Compound & Symmetry & System & experimental value & Method & Theoretical band gap [eV] \\
\hline
BiNbSiO6 & P312 & - & - & r²SCAN+rVV10 & 2.36 \\
LiBaAgS$_{2}$ & #156 & - & - & G0W0 with spin-orbit coupling & 2.88 \\
RbAlSiTe$_{4}$ & #23 & - & - & DD-r²SCANH with spin-orbit coupling & 2.26 \\
CsPtAg & P4/mmm & - & - & r2SCAN & 0.00 \\
CsNaZrI$_{6}$ & #149 & - & - & r²SCAN+rVV10 & 2.39 \\
RaAcTl2 & Fm-3m & - & - & r2SCAN & 0.00 \\
HgMoO$_{4}$ & #141 & - & - & r²SCAN+D4 & 3.08 \\
NaAuTe & #62 & start: r²SCAN & - & GW (G0W0@r²SCAN) & 2.44 \\
KLi$_{2}$Ni$_{2}$N$_{2}$ & #65 & - & - & r²SCAN+rVV10 & 0.00 \\
Rb$_{4}$(N$_{3}$)$_{3}$I & #127 & - & - & HSE06 & 5.33 \\
MgGa$_{2}$Ge$_{2}$O$_{8}$ & #14 & - & - & r2SCAN & 3.51 \\
BiHg$_{2}$BeF$_{7}$ & #1 & - & - & r2SCAN & 2.89 \\
Rb3Ga4AsBr12 & I23 & - & - & HSE06 & 4.26 \\
Ca$_{8}$Sb$_{4}$H$_{2}$O & #139 & - & - & HSE06 & 1.41 \\
rock salt KBr & - & - & band gap = 7.4 eV & HSE06 & 5.60 \\
LiGe(CN$_{2}$)N & #156 & - & - & r2SCAN & 0.83 \\
(H$_{3}$O)PbI$_{3}$ & #148 & - & - & HSE06 & 3.63 \\
YOs$_{2}$Si$_{2}$ & #139 & - & - & r²SCAN+rVV10 & 0.00 \\
K$_{3}$InF$_{6}$ & #148 & - & - & r2SCAN & 6.35 \\
CsNaO & #129 & - & - & G0W0 with spin-orbit coupling & 4.11 \\
CsCl3 & I4/mcm & - & - & G0W0 with spin-orbit coupling & 5.29 \\
LiCu$_{2}$TaTe$_{4}$ & #111 & - & - & r2SCAN & 1.25 \\
LiAuI2 & I-42m & - & - & r²SCAN+rVV10 & 2.35 \\
RbCu$_{2}$VS$_{4}$ & #40 & - & band gap = 1.45 eV (optical measurement) & r²SCAN+rVV10 & 1.26 \\